Simulation summary

Q: What does HSE06 give for a (110) thin film of InPt2Sc (about 7 Å thick, with Sn for the outermost In) (remark: doubtful)?
A: The near-Fermi-level density of states (DOS, window half-width ≈ 0.2 eV) is 0.303 states/eV per atom.

Q: What does PBEsol give for Au4RuSc5 [No. 123]?
A: The compression modulus is 124 GPa.

Task: estimate the MACE-MPA-0+D3(BJ) (machine-learned potential) result for ThOHCl [No. 166].
Answer: compression modulus 62 GPa

Task: estimate the r2SCAN result for Cs6Fe2O5 [Cm].
Answer: maximum spin magnetic moment on a single atom 3.248 μB

Task: estimate the vdW-DF3-opt1 result for a Cs-on-Rb substitution in HgNaRb2F6 [No. 87] (1 in 6).
Answer: near-Fermi-level density of states (DOS, window half-width ≈ 0.4 eV) 0.504 states/eV per atom

Q: What does PBEsol give for TiIrCoAl [P4mm] (remark: without LO-TO splitting)?
A: The highest Γ-point phonon frequency is 416 cm^-1.

Q: What does HSE06 give for a (110)-oriented In4Ni3 surface [No. 12] (11.6 Å film)?
A: The near-Fermi-level density of states (DOS, window half-width ≈ 0.2 eV) is 0.397 states/eV per atom.

Task: estimate the MACE-MPA-0 (machine-learned potential) result for a (11-20)-oriented In2Mg2Ca2Ba surface [No. 166] (7.6 Å film).
Answer: surface energy 0.54 J/m2

Q: What does r2SCAN+D3(BJ) give for a neutral Ag vacancy (site 1 of 2) in Ag2HgI4 [I-4] (35-atom cell)?
A: The calculated largest E_g near the Fermi energy is 1.692 eV and the calculated occupied-unoccupied gap is 0.000 eV.
In experiments on Ag2HgI4 (I-4), the band gap is 2.45 eV (nanostructure, diffuse reflectance).

Q: What does SevenNet-l3i5 (machine-learned potential) give for a Cu-on-Zn substitution (3-fold site) in Zn5Y2Si [No. 11] (1 in 20)?
A: The ΔE_sub is 0.10 eV.

Q: What does HSE12s give for Na3Cu2SbO6 [C2/m] (remark: not the ground state)?
A: The calculated largest E_g near the Fermi energy is 4.282 eV, the calculated occupied-unoccupied gap is 4.282 eV and the maximum spin magnetic moment on a single atom is 0.815 μB.

Task: estimate the HSE06 result for a S-on-O substitution (4-fold site) in Zr3SiO8 [No. 121] (1 in 32).
Answer: unit cell dimension a 5.003 angstrom, lattice constant c 10.48 angstrom, mean dopant–nearest-neighbour distance 2.176 angstrom and relative change in volume per atom 2.701 %

Q: What does r2SCAN give for an In-on-Si substitution in Rh3Zr2Si [No. 166] (1 in 4)?
A: The near-Fermi-level density of states (DOS, window half-width ≈ 0.4 eV) is 0.619 states/eV per atom.

Task: estimate the r2SCAN result for a neutral vacancy on the O sublattice (site 1 of 6) in Ti3WO8 [No. 25] (24-atom cell, from the pure elements).
Answer: energy of formation 3.56 eV

Q: What does PET-OMat-S (machine-learned potential) give for an Ag-on-Pt substitution (next to 4 Mn and 8 Pt) in Pt6MnY [No. 123] (1 in 24)?
A: The ΔE_sub is 0.63 eV.

Q: What does r2SCAN give for the (100) surface of CaScTiPt2 [I-4m2] (13.1 Å film)?
A: The calculated bandgap is 0.00 eV.